Simulation summary

| Crystal | Symmetry | System | Method | Remark | Result | lab value |
|---|---|---|---|---|---|---|
| hexagonal Mg₂Ni | - | +1.5% biaxial strain in the (10-10) plane | PBEsol | - | cell parameter along the c axis 13.27 angstrom; theoretical density 3.502 g/cm3; mean nearest-neighbor separation 2.626 angstrom; minimum first-shell distance around Ni 2.562 angstrom; longest center-to-vertex distance in the Ni coordination polyhedron 2.695 angstrom; out-of-plane strain ε_⊥ for the (10-10) orientation -0.961 % | unstrained Mg2Ni (Mg2Ni type, P6222): a = 5.19, c = 13.21 Å, density 3.46 g/cm³ |
| NiCu₅ | P4/mmm, no. 123 | +1% uniaxial strain along [100] | PBEsol | - | cell parameter along the c axis 10.54 angstrom; theoretical density 9.310 g/cm3; mean nearest-neighbor separation 2.492 angstrom; minimum first-shell distance around Ni 2.471 angstrom; longest center-to-vertex distance in the Ni coordination polyhedron 2.535 angstrom; average transverse strain -0.351 % | - |
| Ga5PSb4 | P4/mmm | at 6 GPa | r²SCAN | doubtful | cell parameter along the c axis 16.23 angstrom; minimum first-shell distance around Sb 2.990 angstrom | - |
| Ta₂V₃CN₄ | P3m1, no. 156 | +2.4% biaxial strain in the (10-10) plane | PBE | - | cell parameter along the c axis 14.07 angstrom; theoretical density 9.565 g/cm3; mean nearest-neighbor separation 2.127 angstrom; minimum first-shell distance around V 2.084 angstrom; longest center-to-vertex distance in the V coordination polyhedron 2.195 angstrom; out-of-plane strain ε_⊥ for the (10-10) orientation -1.190 % | - |
| Fe₆CoPt | P4/mmm, no. 123 | +1.6% biaxial strain in the (100) plane | PBEsol | - | cell parameter along the c axis 5.850 angstrom; theoretical density 10.19 g/cm3; mean nearest-neighbor separation 2.452 angstrom; minimum first-shell distance around Pt 2.527 angstrom; longest center-to-vertex distance in the Pt coordination polyhedron 2.564 angstrom; out-of-plane strain ε_⊥ for the (100) orientation -1.296 % | - |
| Pd₃AuBiSn | P3m1, no. 156 | - | PBE | doubtful | cell parameter along the c axis 6.034 angstrom | - |
| In₂GaAlP₄ | I-4, no. 82 | +2% biaxial strain in the (100) plane | PBEsol | - | cell parameter along the c axis 11.50 angstrom; theoretical density 4.053 g/cm3; mean nearest-neighbor separation 2.424 angstrom; minimum first-shell distance around Ga 2.379 angstrom; longest center-to-vertex distance in the Ga coordination polyhedron 2.381 angstrom; out-of-plane strain ε_⊥ for the (100) orientation -2.112 % | - |
| PbSiGe₂ | R3m, no. 160 | -2% biaxial strain in the (11-20) plane | PBE | - | cell parameter along the c axis 20.69 angstrom; theoretical density 5.956 g/cm3; mean nearest-neighbor separation 2.488 angstrom; minimum first-shell distance around Si 2.394 angstrom; longest center-to-vertex distance in the Si coordination polyhedron 2.541 angstrom; out-of-plane strain ε_⊥ for the (11-20) orientation 1.442 % | - |
| TiTaO4 | I-4m2 | +3% uniaxial strain along [100] | PBE | - | cell parameter along the c axis 9.588 angstrom; theoretical density 6.462 g/cm3; mean nearest-neighbor separation 1.991 angstrom; minimum first-shell distance around O 1.976 angstrom; longest center-to-vertex distance in the O coordination polyhedron 2.143 angstrom; average transverse strain -2.174 % | - |
| AgInAu₂Sn | P3m1, no. 156 | -2.4% biaxial strain in the (10-10) plane | PBE | - | cell parameter along the c axis 5.975 angstrom; theoretical density 10.89 g/cm3; mean nearest-neighbor separation 2.791 angstrom; minimum first-shell distance around Sn 2.813 angstrom; longest center-to-vertex distance in the Sn coordination polyhedron 3.776 angstrom; out-of-plane strain ε_⊥ for the (10-10) orientation 4.356 % | - |
| TaVCN | P31m | +0.75% uniaxial strain along [11-20] | r²SCAN | - | cell parameter along the c axis 5.507 angstrom; theoretical density 10.57 g/cm3; mean nearest-neighbor separation 2.142 angstrom; minimum first-shell distance around V 2.110 angstrom; longest center-to-vertex distance in the V coordination polyhedron 2.149 angstrom; average transverse strain -0.157 % | - |
| LaInGa | P-6m2, no. 187 | +1.5% biaxial strain in the (10-10) plane | PBEsol | - | cell parameter along the c axis 4.443 angstrom; theoretical density 6.816 g/cm3; mean nearest-neighbor separation 2.864 angstrom; minimum first-shell distance around In 2.600 angstrom; longest center-to-vertex distance in the In coordination polyhedron 2.619 angstrom; out-of-plane strain ε_⊥ for the (10-10) orientation -0.806 % | - |
| ThPt₂Si₂ | I4/mmm, no. 139 | -1.2% biaxial strain in the (100) plane | r²SCAN | - | cell parameter along the c axis 9.787 angstrom; theoretical density 12.70 g/cm3; mean nearest-neighbor separation 2.572 angstrom; minimum first-shell distance around Th 3.207 angstrom; longest center-to-vertex distance in the Th coordination polyhedron 3.279 angstrom; out-of-plane strain ε_⊥ for the (100) orientation 1.214 % | - |
| TaRhCo₂ | P4/mmm, no. 123 | -0.75% biaxial strain in the (100) plane | PBEsol | - | cell parameter along the c axis 3.618 angstrom; theoretical density 13.45 g/cm3; mean nearest-neighbor separation 2.579 angstrom; minimum first-shell distance around Ta 2.579 angstrom; longest center-to-vertex distance in the Ta coordination polyhedron 2.619 angstrom; out-of-plane strain ε_⊥ for the (100) orientation 0.727 % | - |
| Ba2RuSnO6 | P4/mmm | -2% uniaxial strain along [100] | PBE | - | cell parameter along the c axis 4.109 angstrom; theoretical density 7.101 g/cm3; mean nearest-neighbor separation 2.199 angstrom; minimum first-shell distance around O 2.021 angstrom; longest center-to-vertex distance in the O coordination polyhedron 2.078 angstrom; average transverse strain 0.477 % | - |
| B2NSb | P-6m2 | - | rev-vdW-DF2 | doubtful | cell parameter along the c axis 6.412 angstrom | - |
| SnGe₄SeTe₄ | R3m, no. 160 | -2.4% biaxial strain in the (0001) plane | rVV10 | - | cell parameter along the c axis 57.19 angstrom; theoretical density 5.762 g/cm3; mean nearest-neighbor separation 2.844 angstrom; minimum first-shell distance around Se 2.840 angstrom; longest center-to-vertex distance in the Se coordination polyhedron 3.211 angstrom; out-of-plane strain ε_⊥ for the (0001) orientation 2.985 % | - |
| TaRu₂Al | P4/mmm, no. 123 | -1.5% uniaxial strain along [100] | PBE | - | cell parameter along the c axis 6.117 angstrom; theoretical density 11.58 g/cm3; mean nearest-neighbor separation 2.664 angstrom; minimum first-shell distance around Ru 2.654 angstrom; longest center-to-vertex distance in the Ru coordination polyhedron 3.130 angstrom; average transverse strain 0.390 % | - |
| tetragonal perovskite SrRuO₃ | I4/mcm, no. 140 | +3.6% uniaxial strain along [100] | PBEsol | - | cell parameter along the c axis 7.832 angstrom; theoretical density 6.514 g/cm3; mean nearest-neighbor separation 2.088 angstrom; minimum first-shell distance around Ru 1.958 angstrom; longest center-to-vertex distance in the Ru coordination polyhedron 1.995 angstrom; average transverse strain -1.132 % | unstrained SrRuO3 (orthorhombic perovskite, Pnma): density 6518 kg/m³ |
| AuBr | I41/amd | at 6 GPa | PBE | doubtful | cell parameter along the c axis 9.158 angstrom; mean nearest-neighbor separation 2.449 angstrom; minimum first-shell distance around Br 2.449 angstrom; longest center-to-vertex distance in the Br coordination polyhedron 2.449 angstrom | AuBr (I41/amd) at ambient pressure: a = 6.94, c = 9.252 Å (diffraction) |
| TaMoS4 | P-3m1 | +1.6% biaxial strain in the (10-10) plane | PBE+D3(BJ) | - | cell parameter along the c axis 24.40 angstrom; theoretical density 6.051 g/cm3; mean nearest-neighbor separation 2.429 angstrom; minimum first-shell distance around Mo 2.411 angstrom; longest center-to-vertex distance in the Mo coordination polyhedron 2.428 angstrom; out-of-plane strain ε_⊥ for the (10-10) orientation -0.547 % | - |
| CdVO₃ | Cmmm, no. 65 | - | r²SCAN | doubtful: two programs disagree under PBEsol | cell parameter along the c axis 6.043 angstrom | - |
| ZrPtSi | P4₂22, no. 93 | +0.5% uniaxial strain along [100] | PBEsol | - | cell parameter along the c axis 6.015 angstrom; theoretical density 9.158 g/cm3; mean nearest-neighbor separation 2.613 angstrom; minimum first-shell distance around Zr 2.646 angstrom; longest center-to-vertex distance in the Zr coordination polyhedron 3.090 angstrom; average transverse strain -0.215 % | - |
| Y₂ScAlN₄ | R-3m, no. 166 | +0.5% biaxial strain in the (10-10) plane | PBE | - | cell parameter along the c axis 31.93 angstrom; theoretical density 5.106 g/cm3; mean nearest-neighbor separation 2.270 angstrom; minimum first-shell distance around Al 2.181 angstrom; longest center-to-vertex distance in the Al coordination polyhedron 2.217 angstrom; out-of-plane strain ε_⊥ for the (10-10) orientation -0.362 % | - |